First-principles data

rev-vdW-DF2 run on SnHfS3Se in Cm, sheet, 2-layer slab (remark: doubtful) finished: CBM depth below vacuum = 6.36 eV
HSE03 run on GeAsSe, gallium substituting for germanium (Ga_{Ge}) (site 2 of 2) in a sheet, 1 out of 8 finished: CBM depth below vacuum = 5.82 eV
DFT-PBE run on zinc-blende GaAs in F-43m, (110) surface, 6.1 Å film finished: CBM depth below vacuum = 4.66 eV; vs measured: electron affinity 4.07 eV (single crystal, (110) face, photoelectric threshold minus gap)
LAK run on Zn2BeS3 in P3m1, (11-20) slab, 3.7 Å thick film finished: CBM depth below vacuum = 2.69 eV
HSE06@PBE run on 3C-carborundum in F-43m, (110) slab, 9.2 Å layer with hydrogen surface passivation finished: CBM depth below vacuum = 2.70 eV
hybrid DFT (HSE06) run on zinc-blende GaP in F-43m, (110) surface, 7.8 Å film finished: CBM depth below vacuum = 3.85 eV; vs measured: electron affinity 3.74 eV ((110) face, photoemission ionisation energy less the band gap)
DFT-PBEsol run on zirconium oxide sulfide in P213, (001) slab, 11.4 Å thick film finished: CBM depth below vacuum = 2.86 eV
HSE06@PBE run on aluminum orthotantalate in C2/m, (100) slab, 5.8 Å thick film finished: CBM depth below vacuum = 2.59 eV
HSE06@PBE run on Al2GaSb2As in Imm2, (100) slab, 8.6 Å thick film finished: CBM depth below vacuum = 3.75 eV
HSE06@PBE run on scheelite-type zirconium(IV) silicate, (001) slab, 5.3 Å thick film finished: CBM depth below vacuum = 2.53 eV
optB88-vdW run on yttrium monoaluminate in R-3c, (11-20) slab, 10.5 Å thick film finished: CBM depth below vacuum = 2.51 eV
DFT-PBEsol run on Hf2S3Se, sheet finished: CBM depth below vacuum = 5.13 eV